Ba3Pb2 (P4_32_12); PBEsol; formation energy from the elements: -0.6 eV/atom
Ag2AlCu (P3m1), P = 2.5 GPa; r2SCAN; atomic volume: 15 Å3/atom
LaNaO6Sn2 (Fm-3m), P = 2.5 GPa; LDA; electron band mass: 0.24 m0
PbCl2 (Fm-3m), -3% uniaxial strain along [110]; HSE06; calculated band gap: 4.3 eV [observed: unstrained PbCl2 (orthorhombic, Pnma): band gap 4.86 eV (5 K, from n=1 and n=2 excitons, assumed hydrogenic, exciton series)]
Co3Pd (C2/m), +1.5% biaxial strain parallel to (001); PBEsol; atomic volume: 12 Å3/atom
In2O6SiZn (P4/mmm); r2SCAN; formation energy from the elements: -1.5 eV/atom
α-quartz germanium dioxide (P3_221); PBE; atomic volume: 14 Å3/atom [observed: volume 13.53 Å³/atom (diffraction)]
2H-copper aluminum oxide; r2SCAN; calculated min. direct gap: 2.866 eV
NaAs (P4/mmm); revPBE; average DOS within approximately ±0.2 eV of the Fermi level: 0.380 states/eV per atom; ⟨vF⟩: 9.518 10⁵ m/s
O4TiV (C2/c); PBE; formation energy from the elements: -2.7 eV/atom
Cd4SSe2Te (P3m1); r2SCAN; minimum optical phonon frequency ω_min at the Γ point (imaginary modes negative): 24.34 cm-1
Ta4WN4Cl4 (P3m1), at 4 GPa; rev-vdW-DF2; average DOS within approximately ±0.4 eV of the Fermi level: 0.529 states/eV per atom
HfO9Pb3Ti2 (P-3m1), -2% biaxial strain parallel to (10-10); PBE; lattice parameter c: 6.928 Å; density ρ: 8.919 g/cm³; average nearest-neighbor distance: 2.107 Å; minimum first-shell distance around Hf: 2.069 Å; distance from hafnium to the furthest atom in its first coordination sphere: 2.078 Å; out-of-plane strain ε⊥ for the (10-10) orientation: 1.324 %
Mn3SiW2 (P6_3/mmc), magnetic ordering: ferromagnetic; AM05; atomic volume: 12 Å3/atom
TaSi3C2Ge2 (P3m1); PET-MAD-S 1.6 (machine-learned potential); minimum optical phonon frequency ω_min at the Γ point (imaginary modes negative): 38.03 cm-1
C5Hf2NbTa2 (Imm2), [100]–[001] shear strain: +0.75%; PBE (remark: doubtful: the k-mesh, or the interpolation on it, may be too coarse); average DOS within approximately ±0.2 eV of the Fermi level: 0.310 states/eV per atom
HfSe6TiZr, sheet, ε_biax = +1.5% in plane; WC; strain-induced change in total energy: 3.395 meV/atom; average in-plane stress (tensile positive): 1.188 N/m
FK3Te (Pm-3m), -1.2% biaxial strain parallel to (001); PBEsol; electron band mass: 0.27 m0
SnGe3 (P-6m2), +2% biaxial strain in the (0001) plane; PBEsol; strain-induced change in total energy: 7.824 meV/atom; average in-plane normal stress (+ tensile, − compressive): 2.520 GPa
LuNO2Zr (Pmma); PBEsol; atomic volume: 14 Å3/atom
HfMoSi (Pnma); PBE; formation energy from the elements: -0.7 eV/atom
SnGeS2 (Cm); MACE-MPA-0 (machine-learned potential); minimum optical phonon frequency ω_min at the Γ point (imaginary modes negative): 73.33 cm-1
CdCl4Sn, sheet; HSE03; ionization potential (IP): 7.3 eV
vacancy-ordered double perovskite rubidium hexaiodopalladate; r2SCAN; atomic volume: 40 Å3/atom [observed: volume 38.87 Å³/atom (diffraction)]